Q: What does GFN1-xTB (tight binding) give for Ge3Si2C (space group P3m1, #156) (under biaxial strain of +0.8% in the (11-20) plane)?
A: The electronic density of states near the Fermi level (within about 0.2 eV) is 0.134 states/eV per atom, the E_strained − E_unstrained is 0.612 meV/atom and the avg. in-plane stress (+ = tension) is 0.559 GPa.

Q: What does hybrid DFT (HSE06) give for PtGe2 (space group Fm-3m, #225) (at the lattice parameters of PtSn2)?
A: The electronic density of states near the Fermi level (within about 0.2 eV) is 0.420 states/eV per atom and the Fermi-surface average of v_F is 8.670 10⁵ m/s.

Task: estimate the PET-OMat-S (machine-learned potential) result for LiCdPTe4 (space group I-4, #82) (uniaxial strain ∥ [110]: -1.6%).
Answer: E_strained − E_unstrained 0.315 meV/atom and uniaxial stress (tension positive) -0.182 GPa

Task: estimate the r²SCAN+D3(BJ) result for Bi4O2S2TeSe (space group Cm, #8).
Answer: mean first-shell distance at the Bi site 2.294 Å

Task: estimate the hybrid DFT (HSE06) result for Sr2GaNbO6 (space group I4/m).
Answer: lattice parameter along the a axis 5.553 Å, unit-cell parameter c 7.911 Å, density ρ 5.907 g cm⁻³ and average nearest-neighbor distance 2.105 Å
In the lab, it shows a = 5.575 Å (X-ray powder diffraction).

Q: What does DFT (LDA) give for CaSb2TiO6 (space group R3, #146)?
A: The calculated VBM–CBM gap is 2.79 eV.

Task: estimate the r²SCAN+D3(BJ) result for Li2CaMgBr6 (space group R3, #146) (remark: doubtful: it includes the strain energy of another functional's geometry).
Answer: formation energy -2.06 eV/atom

Q: What does hybrid DFT (HSE06) give for Sc3InGaN5 (space group Imm2) (remark: without LO-TO splitting)?
A: The maximum zone-center phonon frequency (no LO-TO splitting) is 676 1/cm.

Task: estimate the hybrid DFT (HSE06) result for LiInTe2 (space group P-3m1) (at 2 GPa).
Answer: lattice parameter along the a axis 4.175 Å, unit-cell parameter c 6.771 Å, density ρ 6.124 g cm⁻³, average nearest-neighbor distance 2.941 Å, shortest In nearest-neighbour distance 2.954 Å and largest In–ligand distance in the first coordination shell 2.954 Å
In the lab, LiInTe2 (tetragonal, I-42d) at ambient pressure shows a density of 4.87 g/cm³.

Task: estimate the HSE12 result for SrCuO2 (space group Cmmm).
Answer: calculated VBM–CBM gap 0.00 eV
Experimentally, SrCuO2 (phase not stated) has an optical gap of 1.8 eV (charge-transfer gap).

Q: What does OFR2 give for Rb3Na3As2 (space group R-3m)?
A: The calculated VBM–CBM gap is 0.33 eV.

Q: What does DFT (r2SCAN) give for Ti3NbAl2Ru6 (space group C2/m, #12)?
A: The formation energy is -0.81 eV/atom.

Task: estimate the r²SCAN+rVV10 result for HfZr3Sn2N2 (space group P3m1) (remark: doubtful: it includes the strain energy of another functional's geometry).
Answer: formation energy -1.29 eV/atom

Task: estimate the MACE-MPA-0 (machine-learned potential) result for In3B2P3As2 (space group Imm2, #44).
Answer: θ_D from the mean sound velocity 276.9 K

Q: What does DFT (PBEsol) give for MoPt (space group P4/nmm)?
A: The electron-phonon resistivity at 300 K is 10.4 μΩ cm.

Task: estimate the PET-MAD-S 1.6 (machine-learned potential) result for zircon-type HfSiO4 (under biaxial strain of -1% in the (100) plane).
Answer: average lattice thermal conductivity at 300 K 21.98 W m⁻¹ K⁻¹, lattice contribution to the thermal conductivity normal to the c axis at 300 K 20.63 W m⁻¹ K⁻¹, c-axis component of the lattice thermal conductivity tensor at 300 K 24.66 W m⁻¹ K⁻¹ and average κ_L at 300 K (isotopically pure) 22.15 W m⁻¹ K⁻¹
Experiment gives unstrained HfSiO4 (I41/amd) a thermal conductivity of 11 W/(m K) (polycrystal, 295 K).

Task: estimate the hybrid DFT (HSE06) result for Zr3S4Se2 (space group P3m1, #156).
Answer: calculated VBM–CBM gap 1.27 eV

Task: estimate the hybrid DFT (HSE06) result for NiSi2 (space group Fm-3m) (+2% biaxial strain in the (001) plane, other dimensions held) (remark: without LO-TO splitting).
Answer: maximum zone-center phonon frequency (no LO-TO splitting) 324 1/cm

Q: What does HISS give for TaNbGa2 (space group Pm)?
A: The electronic density of states near the Fermi level (within about 0.4 eV) is 0.186 states/eV per atom and the highest zone-center phonon frequency of the computed cell is 319.6 1/cm.

Q: What does DFT (PBEsol) give for TiAgAl6 (space group P4/mmm, #123)?
A: The formation energy is -0.14 eV/atom.

Q: What does BLYP give for LiScNiSi (space group F-43m, #216) (under biaxial strain of -1.2% in the (001) plane)?
A: The calculated direct band gap is 1.034 eV.

Task: estimate the PET-OMat-S (machine-learned potential) result for NbNiCo4 (space group F-43m, #216).
Answer: lowest ω_opt(Γ) (< 0 if imaginary) 79.01 1/cm

Task: estimate the DFT (r2SCAN) result for Ru5Ag3 (space group Amm2, #38) (at the lattice parameters of Ru5Rh3).
Answer: electronic density of states near the Fermi level (within about 0.2 eV) 0.990 states/eV per atom

Q: What does MACE-MPA-0 (machine-learned potential) give for NiAuSn (space group I4/mmm)?
A: The lowest ω_opt(Γ) (< 0 if imaginary) is 55.90 1/cm.